DFT results

At the r²SCAN level, triclinic Hf₃O₁₂Tb₄ (space group P-1) shows a shear modulus of 81 GPa and a Young's modulus E of 210 GPa.
According to r²SCAN, a (110)-oriented surface of body-centered cubic molybdenum has a vacuum work function of 4.58 eV. Experimentally, it has a work function of 4.95 eV ((110) face).
According to r2SCAN+U, cubic Co₂HgO₄ (space group Fd-3m) has a theoretical Eg^dir of 2.21 eV.
At the PBEsol level, A15 SnTa₃ shows a V/N of 18.2 Å³ per atom. Experimentally, it has a volume of 18.36 Å³/atom (diffraction).
According to r²SCAN, orthorhombic Au₂SbSn (space group Pmmn) has a spin polarization of the current (negative for minority spin) of 0.00 %, a minimum plasma frequency over all directions of 6.57 eV, a free-carrier plasma frequency along the direction where it is highest of 6.92 eV, a ρλ figure of merit of 11.7 10⁻¹⁶ Ω m², a resistivity times electron mean free path along the axis where the product is smallest of 11.3 10⁻¹⁶ Ω m² and a resistivity–mean free path product along the least favorable axis of 11.9 10⁻¹⁶ Ω m².
According to r2SCAN+U, orthorhombic CuOTl (space group P2₁2₁2₁) has a theoretical band-gap energy of 1.27 eV.
At the HSE06 level, CsB2AsO6 (space group Pna21) shows a theoretical Eg^dir of 6.56 eV and a theoretical band gap in the presence of spin-orbit coupling of 6.38 eV.
At the r²SCAN level, BN (space group P42/mnm) shows a net magnetic moment μ of 0.00 μB per atom.
At the r²SCAN level, tetragonal In₄LiSe₅ (space group I4/m) shows a V/N of 23.7 Å³ per atom.
At the r²SCAN level, Sc4ZrC2N3 (space group R-3m) shows a formation energy per atom of -1.55 eV per atom.
According to r2SCAN with the coupling to phonons, Pd4Cu2AgH3 (space group I4mm) (spin-orbit: if heavy) has a Sommerfeld constant from r2SCAN with any spin-orbit coupling correction included of 6.91 mJ/(mol K²).
According to r2SCANh, rhombohedral CdCsP₇ (space group R3) has a formation energy per atom of -0.24 eV per atom.
At the r2SCAN+rVV10 level, the (0001) surface of CdCl2 (space group P-3m1) shows an ionization potential of 8.34 eV.
According to r2SCAN+rVV10, LiCu3Bi8Te2 (space group R3m) has a volumetric mass density of 8.75 g cm⁻³, an energy relative to the most stable decomposition products of 94 meV/atom, a crystal binding energy relative to isolated atoms of 2.90 eV per atom and a DOS at EF of 0.098 per eV per atom.
At the HSE06 level, tetragonal ordered In₀.₅Ga₀.₅N (space group I-42d) shows a theoretical Eg^dir of 1.53 eV and a theoretical band gap in the presence of spin-orbit coupling of 1.53 eV. As measured, In0.5Ga0.5N (alloy, wurtzite, P63mc) has a band gap of 1.75 eV (film, 295 K, optical absorption).
According to PBEsol, rhombohedral Al₁₄GeTa₂Zn₃ (space group R-3m) (wavelength: 633, thickness: 10) has a minimum principal-axis plasma energy ħω_p,min of 3.00 eV, an intermediate-to-maximum principal plasma frequency ratio of 1, a spectral reflectance at 633 nm of 85 %, a plasmonic figure of merit −ε′/ε″ at 633 nm of 1.53, a L* of 93 and an a* of 0.00.